First-principles data

Crystal; Space group; System; experiment; Theory; Remark; Result
PdCu4In; F-43m; -; -; DFT-r2SCAN; -; ρ(300 K) 15 μΩ·cm
Bi2SSe2; R-3m; -; -; r²SCAN+D4; -; atomic volume 28 Å³ per atom
GaAlN2; R-3m; +1.6% uniaxial strain along [11-20]; -; DFT-r2SCAN; -; atomic volume 9 Å³ per atom
zinc-blende boron arsenide; -; under uniaxial strain of +3% in the [001] direction; -; DFT-PBEsol; -; lowest ω_opt(Γ) (< 0 if imaginary) 676.2 cm⁻¹
ZrCdCu; P-6m2; -; -; DFT-r2SCAN; -; "in-plane ρλ product 30.19 10⁻¹⁶ Ω m²; ρ_0λ along c 5.898 10⁻¹⁶ Ω m²"
Ta2NbRu; P4/mmm; -; -; DFT-r2SCAN; -; density of states within about 0.4 eV of the Fermi energy 0.524 states/eV per atom
lithium oxide (Li2O); P42/mnm; biaxially strained by -3.6% in the (110) plane; unstrained Li2O (Fm-3m): refractive index 1.644 (at 589 nm, handbook value); HSE06+BSE; -; "E_b (lowest direct exciton) 0.660 eV; n at 589 nm including e–h interaction 1.842"
HfSn2GeO8; Cmm2; -; -; DFT-PBEsol; -; "lowest ω_opt(Γ) (< 0 if imaginary) 90.98 cm⁻¹; average high-frequency dielectric constant 4.672; long-wavelength refractive index n_∞ averaged over polarisation directions 2.162"
AgAl5; P-3m1; -; -; EAM (force field); -; "VRH shear modulus G 27.66 GPa; aggregate Young's modulus Y (VRH) 75.06 GPa; c11 127.5 GPa; c12 69.75 GPa; c13 65.57 GPa; c33 128.5 GPa"
Co4Ni; Immm; -; -; vdW-DF-cx; -; "density of states within about 0.2 eV of the Fermi energy 1.159 states/eV per atom; spin polarisation in the vicinity of the Fermi level -73.93 %; max. atomic spin moment m_s 1.649 μ_B"
ScBr2I; C2/m; -; -; r²SCAN+D3(BJ); -; atomic volume 33 Å³ per atom
Ba2LaRuO6; R-3; under uniaxial strain of -1% in the [0001] direction; unstrained Ba2LaRuO6 (P-1): ordered moment 1.96 μB (powder, for Ru, neutron diffraction); TASK; not the ground state; max. atomic spin moment m_s 2.171 μ_B
Ag2Al; C2/c; -; -; SOGGA11; -; atomic volume 17 Å³ per atom
Ba2Nb2O7; C2/m; at 4 GPa; -; DFT-PBEsol; -; atomic volume 16 Å³ per atom
Ba3Ca4O7; Immm; lattice fixed to that of Ba3Sr4O7; -; r²SCAN+D4; -; computed energy band gap 2.9 eV
Eu2FeH6; Fm-3m; -; -; DFT-HSE06; -; atomic volume 11 Å³ per atom
Ta4Cr; R-3m; lattice fixed to that of V4Cr; -; DFT-PBEsol; without LO-TO splitting; highest optical phonon frequency at Γ 345 cm⁻¹
ordered In0.25Ga0.75P; Pm; at 6 GPa; -; DFT-PBEsol; without LO-TO splitting; highest optical phonon frequency at Γ 413 cm⁻¹
ordered In0.2Ga0.8Sb; R3m; biaxially strained by +2.4% in the (0001) plane; -; DFT-r2SCAN; -; "a-axis lattice constant 4.501 angstrom; lattice constant c 53.36 angstrom; mass density 5.334 g/cm^3; mean NN distance 2.681 angstrom; minimum first-shell distance around Ga 2.655 angstrom; maximum distance from Ga to its first-shell neighbors 2.726 angstrom"
Ta4AuC2As; P-6m2; -; -; DFT-PBEsol; -; "density of states within about 0.2 eV of the Fermi energy 0.357 states/eV per atom; VRH shear modulus G 115.5 GPa; aggregate Young's modulus Y (VRH) 297.8 GPa; c11 366.2 GPa; c12 121.9 GPa; c13 193.4 GPa"
MgAcGeBr; R-3m; at 0.5 GPa; -; r²SCAN+D3(BJ); -; ΔV/V_0 -1.771 %
TiV2S4Se2; P-3m1; lattice fixed to that of TiSn2S4Se2; -; DFT-HSE06; -; "density of states within about 0.2 eV of the Fermi energy 0.364 states/eV per atom; spin polarisation in the vicinity of the Fermi level 70.93 %; max. atomic spin moment m_s 1.763 μ_B"
Ga3BAsBi3; Cm; -; -; DFT (LDA); doubtful: it includes the strain energy of another functional's geometry; ΔH_f 0.2 eV/atom
CdScSe2; R-3m; -; -; HISS; -; atomic volume 23 Å³ per atom